First-principles data

B2 ScPd was studied in PET-OMat (a learned potential that was trained on PBE), at its own relaxed structure and not DFT's, where its volume per atom equals 18.2 Å3/atom. As measured, ScPd (Pm-3m) has a volume of 17.69 Å³/atom (diffraction).